Relaxed structures from a DFT study of Fe on Si's site in HfSiO4 (I41/amd)

They can include metastable forms and reference structures, such as a clean host or a free molecule. Learned potentials proposed many of the starting structures, and made any amorphous part.

A periodic cell (FeHf42O168Si41, charge +1, atomic moments summing to 2.8 μB), relaxed in r2SCAN with forces of up to 0.14 eV/Å left:
252
Lattice="-13.1625 0 5.9708 -6.5812 -13.1625 0 3.2906 3.2906 14.927" pbc="T T T"
O -4.513 -8.223 0.33
Si -3.289 -4.935 0.746
O -6.584 -12.728 1.052
O -6.583 -10.305 1.051
O -9.851 -12.726 1.837
O -3.295 -6.153 1.825
O -3.285 -3.718 1.826
Fe -6.583 -11.516 2.24
Si -6.58 -4.914 2.245
Hf -3.29 -1.645 2.24
O -7.791 -8.247 2.641
O -5.372 -8.247 2.641
O -1.208 -1.625 2.642
O -5.361 -1.636 2.656
O -11.968 -11.517 3.319
O -7.796 -4.93 3.321
O -5.363 -4.928 3.32
O -7.794 -11.517 3.427
Hf -9.948 -11.516 3.746
Si -6.582 -8.239 3.732
Hf -9.871 -4.937 3.731
Hf -3.29 -4.935 3.732
Si -6.58 -1.642 3.734
O -9.875 -9.45 4.148
O -9.866 -7.016 4.141
O -3.297 -7.014 4.139
O -9.869 -2.862 4.146
O -3.283 -2.856 4.141
O -3.293 -0.421 4.148
O -13.169 -9.453 4.812
O -6.582 -9.454 4.818
O -13.164 -7.024 4.811
O -6.582 -7.017 4.805
O -6.581 -2.86 4.812
O -6.586 -0.427 4.815
O 0.001 -0.418 4.819
Hf -13.186 -11.521 5.232
Si -9.872 -8.229 5.225
Hf -13.162 -4.961 5.215
Hf -6.582 -4.935 5.225
Si -9.873 -1.645 5.224
Si -3.289 -1.642 5.225
Hf -6.581 -11.518 5.313
O -17.687 -11.518 5.631
O -15.253 -11.519 5.645
O -11.105 -11.517 5.642
O -8.67 -11.516 5.649
O -11.09 -4.942 5.636
O -8.657 -4.938 5.635
O -4.507 -4.933 5.632
O -2.075 -4.933 5.632
O -15.242 -8.236 6.308
O -11.089 -8.229 6.303
O -8.656 -8.229 6.305
O -4.509 -8.23 6.301
O -11.093 -1.65 6.302
O -8.66 -1.639 6.309
O -4.506 -1.644 6.303
O -2.072 -1.64 6.304
Si -16.475 -11.518 6.718
Si -9.886 -11.516 6.725
Hf -13.163 -8.235 6.718
Hf -6.583 -8.218 6.723
Si -9.873 -4.938 6.716
Si -3.29 -4.933 6.713
Hf -13.16 -1.722 6.705
Hf -6.58 -1.65 6.719
O -13.164 -10.306 7.131
O -6.579 -10.3 7.149
O -13.165 -6.167 7.129
O -6.582 -6.152 7.126
O -13.162 -3.743 7.132
O -6.583 -3.719 7.127
O -6.582 0.426 7.131
O 0.003 0.429 7.149
O -16.48 -10.309 7.808
O -9.879 -10.3 7.802
O -9.873 -6.153 7.796
O -3.292 -6.151 7.788
O -9.877 -3.719 7.794
O -3.29 -3.716 7.792
O -9.898 0.435 7.809
O -3.298 0.43 7.802
Si -13.145 -11.521 8.209
Hf -16.453 -8.225 8.209
Hf -9.873 -8.224 8.214
Hf -3.29 -8.224 8.2
Si -13.163 -4.959 8.215
Si -6.582 -4.935 8.207
Hf -9.869 -1.648 8.21
Hf -3.29 -1.645 8.213
Si 0.005 1.645 8.232
O -14.382 -8.235 8.623
O -11.948 -8.231 8.621
O -7.798 -8.225 8.621
O -5.365 -8.224 8.621
O -11.953 -1.625 8.612
O -7.799 -1.642 8.624
O -5.366 -1.645 8.621
O -1.214 -1.645 8.623
O -14.361 -11.519 9.29
O -11.937 -11.518 9.293
O -14.38 -4.945 9.289
O -11.946 -4.943 9.29
O -7.799 -4.934 9.285
O -5.365 -4.935 9.285
O -1.214 1.646 9.299
O 1.225 1.646 9.299
O -18.534 -11.517 9.398
Hf -16.38 -11.518 9.717
Si -13.163 -8.231 9.702
Si -6.582 -8.225 9.701
Hf -9.87 -4.937 9.703
Hf -3.291 -4.928 9.691
Si -13.161 -1.634 9.705
Si -6.58 -1.643 9.703
Si 0.003 -1.646 9.703
Hf -3.284 1.649 9.712
O -16.451 -9.449 10.117
O -9.869 -9.441 10.117
O -9.872 -7.008 10.116
O -3.293 -7.005 10.102
O -9.878 -2.857 10.11
O -3.29 -2.856 10.114
O -9.868 -0.424 10.118
O -3.287 -0.423 10.115
O -13.161 -9.447 10.783
O -6.581 -9.443 10.782
O -13.164 -7.012 10.78
O -6.583 -7.009 10.781
O -13.162 -2.856 10.777
O -6.581 -2.859 10.782
O -6.579 -0.426 10.782
O 0.004 -0.429 10.784
Si -16.455 -8.228 11.193
Si -9.873 -8.224 11.196
Si -3.295 -8.225 11.17
Hf -13.161 -4.938 11.196
Hf -6.582 -4.933 11.19
Si -9.871 -1.645 11.196
Si -3.289 -1.64 11.193
Hf -6.558 1.645 11.208
Hf 0.005 1.644 11.204
O -17.655 -11.519 11.62
O -15.22 -11.519 11.61
O -11.088 -4.934 11.606
O -8.655 -4.933 11.606
O -4.507 -4.923 11.601
O -2.074 -4.924 11.601
O 2.079 1.634 11.608
O -4.497 1.651 11.613
O -2.065 1.652 11.614
O -15.238 -8.226 12.271
O -11.089 -8.224 12.275
O -8.655 -8.223 12.277
O -4.51 -8.225 12.254
O -11.088 -1.643 12.275
O -8.655 -1.646 12.275
O -4.504 -1.637 12.274
O -2.073 -1.639 12.275
Hf -13.161 -8.225 12.687
Hf -6.592 -8.224 12.681
Si -9.871 -4.935 12.685
Si -3.291 -4.919 12.678
Hf -13.16 -1.654 12.696
Hf -6.579 -1.645 12.688
Hf 0.001 -1.646 12.686
Si -9.855 1.644 12.695
Si -3.28 1.656 12.691
O -13.154 -10.301 13.103
O -6.573 -10.298 13.104
O -13.163 -6.152 13.097
O -6.577 -6.152 13.099
O -13.162 -3.72 13.097
O -6.58 -3.72 13.1
O -6.571 0.43 13.102
O 0.004 0.43 13.105
O -16.441 -10.301 13.768
O -9.865 -10.292 13.771
O -9.869 -6.15 13.767
O -3.291 -6.137 13.753
O -9.869 -3.72 13.766
O -3.289 -3.703 13.765
O -9.859 0.426 13.772
O -3.283 0.44 13.769
Hf -3.296 -8.226 14.091
Hf -9.874 -8.221 14.178
Si -13.162 -4.937 14.178
Si -6.579 -4.936 14.179
Hf -9.868 -1.649 14.184
Hf -3.289 -1.621 14.171
Si -6.573 1.645 14.183
Si 0.005 1.647 14.183
O -14.379 -8.226 14.589
O -11.946 -8.224 14.595
O -7.792 -8.225 14.599
O -5.355 -8.225 14.587
O -11.943 -1.647 14.594
O -7.793 -1.647 14.593
O -5.359 -1.643 14.595
O -1.216 -1.642 14.594
O -14.379 -4.935 15.256
O -11.945 -4.936 15.257
O -7.792 -4.942 15.264
O -5.358 -4.933 15.257
O -7.791 1.644 15.261
O -5.358 1.647 15.263
O 1.225 1.641 15.26
O -1.208 1.654 15.267
Si -13.165 -8.226 15.671
Si -6.571 -8.226 15.672
Hf -9.873 -4.934 15.669
Hf -3.291 -4.86 15.658
Si -6.577 -1.646 15.673
Hf -9.861 1.638 15.674
Hf -3.288 1.655 15.675
O -16.454 -9.446 16.076
O -9.878 -9.439 16.088
O -9.879 -7.008 16.086
O -9.868 -2.868 16.085
O -3.289 -2.84 16.088
O -9.869 -0.435 16.087
O -3.287 -0.415 16.088
O -13.165 -9.443 16.752
O -13.167 -7.01 16.752
O -6.561 -7.017 16.765
O -13.162 -2.862 16.754
O -6.574 -2.865 16.752
O -6.579 -0.431 16.755
Si -9.894 -8.223 17.163
Hf -13.162 -4.935 17.16
Hf -6.583 -4.934 17.165
Si -9.87 -1.652 17.165
Hf -6.576 1.643 17.163
O -11.089 -4.942 17.578
O -8.654 -4.947 17.581
O -8.65 1.634 17.576
O -4.504 1.649 17.581
O -15.242 -8.226 18.224
O -11.102 -8.226 18.249
O -11.085 -1.655 18.246
O -8.654 -1.657 18.246
Hf -13.167 -8.227 18.65
Si -9.874 -4.948 18.656
Si -9.867 1.628 18.654
O -13.169 -6.155 19.071
O -13.161 -3.721 19.072
O -6.586 2.863 19.073
O -9.868 0.411 19.738
O -9.869 2.847 19.728
Si -13.165 -4.938 20.15
O -11.944 -1.649 20.565

A periodic cell (FeHf16O64Si15, charge +2, net moment 2 μB), relaxed in HSE06:
96
Lattice="6.5812 -6.5812 5.9708 6.5812 6.5812 5.9708 -6.5812 -6.5812 5.9708" pbc="T T T"
O -1.205 -1.638 2.645
O 1.205 -1.637 2.644
Si 0 -1.635 3.735
Hf 3.403 1.645 3.728
O 3.295 -2.858 4.147
O 3.294 -0.426 4.149
O 0 -2.843 4.813
O -0.001 -0.393 4.784
Hf 0.001 -4.937 5.225
Si 3.292 -1.644 5.225
O -2.094 -4.936 5.636
O 2.094 -4.937 5.636
O 2.087 1.645 5.608
O 4.515 1.645 5.641
O -4.545 -4.937 5.667
O 4.545 -4.935 5.667
O 2.079 -1.641 6.302
O 4.511 -1.643 6.301
Si -3.302 -4.937 6.715
Si 3.302 -4.936 6.715
Hf 0.001 -1.658 6.719
Hf 6.581 -1.533 6.721
Si 3.288 1.645 6.71
Hf 6.582 4.824 6.72
O 0 -6.149 7.126
O 0 -3.724 7.125
O 6.581 0.456 7.133
O 6.582 2.835 7.134
O 6.578 -6.16 7.156
O 6.584 -3.711 7.161
O -3.296 -6.142 7.805
O 3.298 -6.141 7.805
O -3.299 -3.732 7.805
O 3.299 -3.732 7.805
O 3.287 0.436 7.788
O 3.287 2.853 7.788
Hf -3.285 -8.232 8.211
Hf 3.285 -8.232 8.21
Si 0 -4.936 8.186
Fe 6.582 -4.937 8.21
Hf 3.285 -1.64 8.21
Si 6.582 1.645 8.234
O -1.208 -8.231 8.632
O 1.209 -8.231 8.632
O 5.377 -1.653 8.615
O 7.787 -1.652 8.615
O -1.208 -1.643 8.632
O 1.209 -1.642 8.632
O -1.189 -4.936 9.286
O 1.19 -4.936 9.286
O 5.357 -4.938 9.262
O 7.806 -4.943 9.262
O 5.37 1.645 9.295
O 7.793 1.644 9.295
Si 0 -8.23 9.71
Hf 3.179 -4.936 9.699
Si 6.582 -1.657 9.705
Si 0 -1.644 9.71
Hf 3.303 1.645 9.701
Hf 9.86 1.645 9.701
O 3.286 -9.439 10.117
O 3.289 -7.008 10.119
O 3.289 -2.865 10.119
O 9.874 -2.865 10.119
O 3.287 -0.433 10.117
O 9.877 -0.433 10.118
O 0 -9.431 10.813
O 0 -7.003 10.779
O 0 -2.869 10.779
O 6.582 -2.901 10.752
O 0 -0.441 10.812
O 6.581 -0.45 10.784
Hf 0 -11.518 11.087
Si 3.29 -8.225 11.196
Hf 0.001 -4.936 11.195
Si 3.29 -1.647 11.196
Si 9.874 -1.647 11.195
Hf 6.582 -4.937 11.304
O 2.067 -4.936 11.612
O 4.495 -4.936 11.579
O 2.071 -8.224 12.272
O 4.503 -8.223 12.274
O 4.504 -1.651 12.274
O 8.66 -1.65 12.273
O 2.072 -1.648 12.272
O 11.092 -1.648 12.272
Si 3.293 -4.936 12.681
Hf 6.582 -1.633 12.69
O 6.582 -6.144 13.107
O 6.582 -3.729 13.106
O 3.295 -6.145 13.759
O 3.294 -3.728 13.759
Hf 3.297 -8.221 14.181
Si 6.582 -4.936 14.181
O 5.374 -4.936 15.255
O 7.789 -4.936 15.255

A periodic cell (FeHf16O64Si15, net moment 4 μB), relaxed in HSE06 with forces of up to 0.14 eV/Å left:
96
Lattice="6.5812 -6.5812 5.9708 6.5812 6.5812 5.9708 -6.5812 -6.5812 5.9708" pbc="T T T"
O 1.198 -1.603 2.638
O -1.221 -1.643 2.664
Si -0.001 -1.637 3.732
Hf 3.306 1.66 3.751
O 3.279 -2.843 4.138
O 3.287 -0.421 4.157
O 0.008 -2.86 4.799
O 0.042 -0.44 4.826
Hf -0.001 -4.936 5.223
Si 3.296 -1.64 5.225
O -4.496 -4.978 5.624
O 2.077 -4.93 5.65
O 4.496 -4.895 5.622
O 4.513 1.649 5.647
O -2.076 -4.944 5.652
O 2.09 1.637 5.679
O 2.094 -1.658 6.312
O 4.516 -1.65 6.293
Si -3.3 -4.935 6.718
Si 3.3 -4.938 6.717
Hf 0.009 -1.652 6.708
Hf 6.599 -1.63 6.697
Si 3.307 1.64 6.735
Hf 6.568 4.92 6.698
O 6.414 -6.169 7.003
O 6.748 -3.703 7.003
O -0.001 -6.147 7.127
O 0.003 -3.726 7.127
O 6.585 0.434 7.138
O 6.578 2.855 7.137
O 3.293 -6.157 7.785
O -3.333 -6.134 7.812
O -3.293 -3.715 7.785
O 3.334 -3.74 7.813
O 3.32 0.423 7.804
O 3.305 2.852 7.81
Hf -3.302 -8.217 8.209
Hf 3.288 -8.23 8.213
Si 0 -4.936 8.204
Fe 6.582 -4.936 8.21
Hf 3.302 -1.657 8.211
Si 6.582 1.645 8.216
O -1.222 -8.198 8.616
O 1.208 -8.213 8.61
O -1.207 -1.66 8.611
O 1.222 -1.675 8.615
O 5.385 -1.689 8.608
O 7.803 -1.648 8.636
O -1.21 -4.933 9.283
O 1.211 -4.94 9.283
O 5.37 1.642 9.292
O 7.792 1.647 9.293
O 5.349 -5.104 9.416
O 7.814 -4.769 9.417
Si -0.005 -8.211 9.684
Hf 3.276 -4.952 9.726
Si 0.006 -1.662 9.685
Si 6.583 -1.655 9.703
Hf 3.297 1.636 9.713
Hf 9.865 1.655 9.708
O 3.284 -9.448 10.128
O 3.269 -7.023 10.117
O 3.296 -2.871 10.127
O 9.894 -2.849 10.116
O 3.303 -0.448 10.108
O 9.88 -0.425 10.127
O -0.008 -9.428 10.74
O 0.008 -0.445 10.741
O 0.003 -7.005 10.773
O -0.004 -2.868 10.773
O 6.54 -2.852 10.797
O 6.575 -0.432 10.77
Hf 0.002 -11.517 11.159
Si 3.294 -8.23 11.195
Hf 0.002 -4.937 11.197
Hf 6.58 -4.937 11.232
Si 3.286 -1.651 11.195
Si 9.87 -1.643 11.196
O 2.068 -4.94 11.619
O 4.493 -4.928 11.651
O 2.087 -8.205 12.274
O 4.512 -8.22 12.263
O 8.652 -1.653 12.264
O 11.076 -1.667 12.275
O 2.066 -1.641 12.263
O 4.488 -1.634 12.282
Si 3.275 -4.932 12.707
Hf 6.571 -1.64 12.68
O 6.586 -6.154 13.114
O 6.579 -3.719 13.114
O 3.277 -6.144 13.781
O 3.262 -3.714 13.775
Hf 3.294 -8.223 14.177
Si 6.582 -4.936 14.181
O 5.364 -4.933 15.248
O 7.799 -4.94 15.248

A periodic cell (FeHf16O64Si15, charge -1, net moment 5 μB), relaxed in HSE06:
96
Lattice="6.5812 -6.5812 5.9708 6.5812 6.5812 5.9708 -6.5812 -6.5812 5.9708" pbc="T T T"
O -1.214 -1.626 2.655
O 1.215 -1.627 2.656
Si 0 -1.638 3.725
Hf 3.282 1.644 3.78
O 3.292 -2.856 4.152
O 3.307 -0.437 4.152
O 0 -2.862 4.795
O 0 -0.448 4.827
Hf -0.001 -4.936 5.224
Si 3.292 -1.645 5.225
O -4.488 -4.936 5.623
O 4.488 -4.937 5.622
O -2.074 -4.936 5.655
O 2.075 -4.937 5.654
O 2.092 1.645 5.731
O 4.518 1.645 5.661
O 2.08 -1.645 6.298
O 4.5 -1.63 6.298
Si -3.298 -4.936 6.725
Si 3.299 -4.936 6.724
Hf 6.583 -1.654 6.668
Hf -0.001 -1.649 6.702
Hf 6.583 4.944 6.669
Si 3.32 1.645 6.757
O 6.582 -6.229 6.945
O 6.581 -3.643 6.946
O 0 -6.145 7.122
O 0.001 -3.728 7.122
O 6.582 0.433 7.141
O 6.581 2.856 7.141
O -3.309 -6.151 7.793
O 3.31 -6.15 7.794
O -3.31 -3.722 7.795
O 3.31 -3.722 7.794
O 3.328 0.428 7.824
O 3.329 2.863 7.823
Hf -3.3 -8.218 8.209
Hf 3.301 -8.217 8.212
Si 0 -4.936 8.207
Fe 6.582 -4.936 8.21
Hf 3.301 -1.655 8.211
Si 6.582 1.645 8.214
O -1.217 -8.189 8.597
O 1.218 -8.189 8.597
O -1.218 -1.684 8.597
O 1.218 -1.684 8.596
O 5.367 -1.665 8.627
O 7.796 -1.665 8.626
O -1.211 -4.936 9.28
O 1.211 -4.936 9.279
O 5.373 1.645 9.297
O 7.79 1.645 9.298
O 5.289 -4.936 9.474
O 7.874 -4.937 9.475
Si 0.001 -8.198 9.663
Si 0.001 -1.675 9.663
Si 6.581 -1.654 9.696
Hf 3.295 1.645 9.719
Hf 9.868 1.645 9.715
Hf 3.3 -4.937 9.753
O 3.292 -9.438 10.122
O 3.276 -7.017 10.123
O 3.275 -2.855 10.122
O 9.888 -2.855 10.123
O 3.291 -0.435 10.123
O 9.872 -0.436 10.122
O 0 -9.426 10.689
O 0 -0.446 10.689
O 0 -7 10.759
O 0 -2.873 10.759
O 6.583 -2.844 10.798
O 6.582 -0.43 10.766
Hf 0.001 -11.517 11.18
Si 3.29 -8.226 11.195
Hf 0.001 -4.937 11.196
Hf 6.581 -4.937 11.211
Si 3.29 -1.647 11.195
Si 9.873 -1.647 11.196
O 2.064 -4.936 11.632
O 4.491 -4.936 11.703
O 2.081 -8.212 12.267
O 4.502 -8.227 12.268
O 2.082 -1.662 12.268
O 11.082 -1.661 12.268
O 4.502 -1.646 12.268
O 8.662 -1.645 12.269
Si 3.262 -4.937 12.728
Hf 6.581 -1.642 12.674
O 6.582 -6.16 13.12
O 6.582 -3.713 13.12
O 3.253 -6.155 13.794
O 3.253 -3.718 13.794
Hf 3.281 -8.236 14.179
Si 6.582 -4.936 14.181
O 5.358 -4.936 15.242
O 7.806 -4.936 15.242

A periodic cell (FeHf16O64Si15, charge -2, net moment 4 μB), relaxed in HSE06 with forces of up to 0.14 eV/Å left:
96
Lattice="6.5812 -6.5812 5.9708 6.5812 6.5812 5.9708 -6.5812 -6.5812 5.9708" pbc="T T T"
O -1.21 -1.613 2.649
O 1.224 -1.623 2.667
Si 0 -1.632 3.722
Hf 3.246 1.64 3.799
O 3.323 -0.444 4.149
O 3.297 -2.861 4.16
O -0.003 -2.865 4.786
O -0.024 -0.462 4.841
Hf -0.001 -4.936 5.225
Si 3.292 -1.645 5.225
O 4.475 -4.961 5.607
O -4.475 -4.912 5.609
O -2.071 -4.934 5.664
O 2.072 -4.94 5.663
O 4.525 1.644 5.67
O 2.099 1.657 5.781
O 2.076 -1.64 6.29
O 4.493 -1.614 6.301
Hf 6.578 -1.69 6.648
Hf 6.587 4.981 6.65
Si -3.304 -4.936 6.728
Si 3.305 -4.936 6.727
Hf -0.005 -1.651 6.695
Si 3.339 1.649 6.776
O 6.641 -6.243 6.864
O 6.52 -3.629 6.864
O 0.001 -6.143 7.117
O 0.001 -3.73 7.118
O 6.579 0.43 7.145
O 6.583 2.86 7.145
O -3.313 -6.16 7.783
O 3.324 -6.146 7.8
O -3.323 -3.726 7.801
O 3.314 -3.713 7.783
O 3.344 0.429 7.84
O 3.354 2.87 7.837
Hf -3.303 -8.215 8.209
Hf 3.311 -8.207 8.212
Si 0 -4.936 8.21
Fe 6.583 -4.934 8.21
Hf 3.303 -1.658 8.211
Si 6.582 1.645 8.21
O -1.216 -8.174 8.581
O 1.226 -8.164 8.583
O -1.225 -1.709 8.584
O 1.217 -1.699 8.581
O 5.358 -1.669 8.637
O 7.791 -1.679 8.62
O -1.214 -4.938 9.276
O 1.215 -4.934 9.275
O 5.375 1.645 9.302
O 7.788 1.645 9.303
Si 0.004 -8.179 9.644
O 7.889 -4.998 9.556
O 5.275 -4.877 9.555
Si -0.003 -1.694 9.645
Si 6.581 -1.66 9.693
Hf 3.296 1.65 9.727
Hf 9.867 1.641 9.723
Hf 3.336 -4.933 9.772
O 3.299 -9.432 10.119
O 3.279 -7.017 10.127
O 9.884 -2.854 10.126
O 3.26 -2.848 10.119
O 3.286 -0.43 10.13
O 9.865 -0.442 10.118
O 0.012 -9.42 10.639
O -0.012 -0.453 10.639
O -0.001 -6.993 10.749
O 0.001 -2.88 10.75
O 6.606 -2.831 10.812
O 6.585 -0.427 10.757
Hf 0.001 -11.517 11.191
Si 3.29 -8.226 11.195
Hf 0.002 -4.937 11.196
Hf 6.581 -4.937 11.2
Si 3.29 -1.647 11.195
Si 9.873 -1.647 11.196
O 2.057 -4.935 11.642
O 4.484 -4.948 11.752
O 2.081 -8.215 12.264
O 4.496 -8.235 12.272
O 2.089 -1.677 12.271
O 4.506 -1.651 12.26
O 11.081 -1.658 12.265
O 8.668 -1.638 12.273
Si 3.243 -4.94 12.747
Hf 6.585 -1.641 12.667
O 6.582 -6.169 13.131
O 6.582 -3.704 13.13
O 3.228 -6.162 13.808
O 3.238 -3.719 13.81
Hf 3.271 -8.247 14.178
Si 6.582 -4.936 14.181
O 5.349 -4.937 15.231
O 7.814 -4.936 15.231

A periodic cell (FeHf16O64Si15, charge -3, net moment 3 μB), relaxed in HSE06 with forces of up to 0.11 eV/Å left:
96
Lattice="6.5812 -6.5812 5.9708 6.5812 6.5812 5.9708 -6.5812 -6.5812 5.9708" pbc="T T T"
O -1.22 -1.63 2.664
O 1.221 -1.624 2.665
Si -0.001 -1.632 3.719
Hf 3.249 1.643 3.812
O 3.292 -2.858 4.158
O 3.326 -0.447 4.153
O 0 -2.869 4.783
O -0.008 -0.475 4.847
Hf -0.002 -4.939 5.225
Si 3.291 -1.646 5.224
O -4.475 -4.936 5.615
O 4.462 -4.939 5.603
O -2.076 -4.936 5.665
O 2.068 -4.937 5.667
O 4.534 1.645 5.682
O 2.107 1.654 5.806
O 2.078 -1.644 6.29
O 4.489 -1.614 6.297
Hf 6.579 -1.688 6.638
Hf 6.58 4.997 6.647
Si -3.309 -4.937 6.735
Si 3.305 -4.937 6.731
Hf 0 -1.644 6.695
O 6.549 -3.595 6.836
Si 3.348 1.647 6.786
O 6.555 -6.26 6.857
O -0.001 -6.143 7.113
O -0.002 -3.732 7.115
O 6.581 0.438 7.147
O 6.582 2.86 7.15
O -3.3 -6.159 7.787
O 3.308 -6.157 7.785
O -3.307 -3.718 7.791
O 3.311 -3.716 7.784
O 3.359 0.426 7.845
O 3.363 2.866 7.848
Hf -3.308 -8.207 8.212
Hf 3.311 -8.207 8.209
Si 0.004 -4.938 8.209
Fe 6.624 -4.896 8.21
Hf 3.31 -1.664 8.209
Si 6.58 1.648 8.212
O -1.219 -8.158 8.573
O 1.222 -8.156 8.574
O -1.22 -1.711 8.579
O 1.221 -1.714 8.576
O 5.359 -1.657 8.633
O 7.8 -1.661 8.629
O -1.207 -4.937 9.273
O 1.216 -4.936 9.27
O 5.375 1.643 9.307
O 7.786 1.643 9.306
Si 0.001 -8.17 9.635
O 5.258 -4.951 9.563
O 7.924 -4.985 9.585
Si 0.002 -1.699 9.64
Si 6.581 -1.665 9.685
Hf 3.285 1.645 9.729
Hf 9.874 1.644 9.727
Hf 3.352 -4.937 9.772
O 3.288 -9.438 10.13
O 3.265 -7.028 10.123
O 3.266 -2.845 10.122
O 9.894 -2.847 10.123
O 3.286 -0.435 10.13
O 9.872 -0.436 10.127
O 0.003 -9.411 10.614
O 0.006 -0.461 10.625
O 0.001 -6.984 10.739
O 0.001 -2.885 10.741
O 6.586 -2.831 10.805
O 6.581 -0.432 10.755
Hf 6.582 -4.944 11.144
Hf -0.007 -11.517 11.247
Si 3.29 -8.227 11.196
Hf 0.005 -4.932 11.195
Si 3.29 -1.647 11.196
Si 9.872 -1.647 11.195
O 2.051 -4.936 11.65
O 4.476 -4.936 11.766
O 2.09 -8.203 12.268
O 4.5 -8.228 12.265
O 2.091 -1.668 12.27
O 4.502 -1.652 12.26
O 11.072 -1.674 12.266
O 8.661 -1.648 12.262
Hf 6.582 -1.652 12.661
Si 3.238 -4.936 12.751
O 6.581 -6.172 13.133
O 6.579 -3.701 13.133
O 3.225 -6.157 13.813
O 3.224 -3.716 13.814
Hf 3.272 -8.246 14.182
Si 6.582 -4.936 14.181
O 5.346 -4.939 15.228
O 7.817 -4.936 15.228

A periodic cell (FeHf16O64Si15, charge -4), relaxed in HSE06:
96
Lattice="6.5812 -6.5812 5.9708 6.5812 6.5812 5.9708 -6.5812 -6.5812 5.9708" pbc="T T T"
O -1.212 -1.614 2.66
O 1.226 -1.63 2.672
Si 0.002 -1.654 3.735
Hf 3.216 1.613 3.794
O 3.32 -0.461 4.135
O 3.297 -2.877 4.16
O -0.003 -2.883 4.786
O -0.022 -0.506 4.875
Si 3.28 -1.653 5.213
Hf -0.008 -5.045 5.262
O 4.448 -5.021 5.577
O -4.496 -4.914 5.618
O -2.099 -4.914 5.67
O 2.072 -4.92 5.672
O 4.521 1.639 5.678
O 2.101 1.64 5.764
O 2.081 -1.659 6.294
O 4.49 -1.567 6.262
Hf 6.574 -1.63 6.587
Si -3.323 -4.941 6.732
Si 3.308 -4.946 6.721
O 6.298 -3.596 6.747
Hf -0.001 -1.663 6.707
Hf 6.589 5.09 6.706
Si 3.333 1.643 6.771
O 6.617 -6.149 6.969
O 6.567 0.454 7.116
O -0.011 -6.114 7.236
O -0.005 -3.699 7.157
O 6.582 2.872 7.162
O -3.284 -6.167 7.779
O 3.293 -6.155 7.792
O -3.367 -3.736 7.809
O 3.347 -3.723 7.776
O 3.334 0.425 7.835
O 3.347 2.865 7.828
Hf -3.285 -8.223 8.202
Hf 3.301 -8.214 8.195
Hf 3.355 -1.657 8.205
Si 6.575 1.641 8.22
Si 0.003 -4.882 8.262
Fe 6.649 -4.503 8.271
O -1.23 -8.168 8.592
O 1.25 -8.128 8.567
O -1.224 -1.691 8.611
O 1.233 -1.684 8.611
O 5.363 -1.675 8.583
O 7.814 -1.622 8.576
Si 6.613 -2.581 9.243
O -1.219 -4.875 9.318
O 1.231 -4.873 9.311
O 5.358 1.635 9.293
O 7.797 1.63 9.288
O 7.887 -5.203 9.527
O 5.308 -5.095 9.481
Si 0.021 -8.157 9.606
Hf 3.386 -4.956 9.745
Si 0.004 -1.674 9.666
Hf 3.292 1.639 9.723
Hf 9.856 1.625 9.715
O 3.303 -9.443 10.109
O 3.275 -7.03 10.124
O 3.314 -2.861 10.118
O 9.853 -2.87 10.126
O 9.877 -0.451 10.107
O 3.282 -0.436 10.132
O 0.08 -9.396 10.601
O 0.004 -6.964 10.72
O -0.008 -0.438 10.681
O 0.006 -2.852 10.775
O 6.591 -2.848 10.864
O 6.578 -0.364 10.934
Hf 6.591 -4.975 11.144
Hf -0.025 -11.521 11.214
Si 3.298 -8.24 11.184
Hf 0.005 -4.888 11.215
Si 3.295 -1.654 11.191
Si 9.878 -1.654 11.186
O 2.065 -4.939 11.647
O 4.489 -4.944 11.713
O 2.079 -8.224 12.234
O 4.489 -8.251 12.275
O 2.078 -1.661 12.259
O 4.475 -1.669 12.285
O 8.699 -1.658 12.278
O 11.095 -1.647 12.254
Hf 6.587 -1.565 12.558
Si 3.262 -4.938 12.729
O 6.576 -6.173 13.132
O 6.589 -3.697 13.124
O 3.258 -6.161 13.787
O 3.248 -3.724 13.797
Hf 3.241 -8.24 14.177
Si 6.585 -4.919 14.166
O 5.35 -4.932 15.227
O 7.82 -4.949 15.222
